Calculations on HfSnO3 (space group R-3) with HSE06 yield a calculated lowest direct bandgap of 4.51 eV, a calculated band gap including spin-orbit coupling of 3.57 eV, a calculated density of 5.96 g/cm³ and a formation energy with respect to competing phases of 102 meV per atom. Calculations on KVO3 (space group Pbcm) with r2SCAN+rVV10 yield a calculated energy gap of 3.4 eV. Experiment gives it a band gap of 3.1 eV (powder, 295 K, diffuse reflectance). With r2SCAN+D4, we obtain for NbSBr2 (space group C2) a net spin moment of 0.0 μB/atom. With HSE06+D3, we obtain for LiSrSb (space group Pnma) an atomic volume of 25 Å^3/atom. In experiments on it, the volume is 27.29 Å³/atom (diffraction). With HSE06, we obtain for Na2BaAg2Se3 (space group P-4m2) a calculated lowest direct bandgap of 1.60 eV. With r2SCAN+rVV10, we obtain for Be3As2 (space group Pn-3m) a net spin moment of 0.0 μB/atom. Calculations on Li2ThAs2 (space group P-3m1) with HSE06 yield an atomic volume of 22 Å^3/atom. Calculations on Li2Zn2In3P5 (space group I-4m2) with DD-r2SCANH with spin-orbit coupling yield an energy by which the lowest direct gap exceeds the band gap with the DD-r2SCANH functional of 0.00 eV. With r2SCAN+rVV10, we obtain for Ca2InS2I3 (space group C2/m) an atomic volume of 34 Å^3/atom. Calculations on LiNbS2 (space group R3m) with r2SCAN, of the electrons alone, at long wavelengths yield a birefringence magnitude of 1.302. Calculations on ScTiMo2C4 (space group P-3m1) with r2SCAN with the coupling to phonons yield a γ (r2SCAN) of 27.17 mJ/(mol K²). With HSE06, we obtain for NaHgAs (space group Pbcm) a calculated energy gap of 1.6 eV.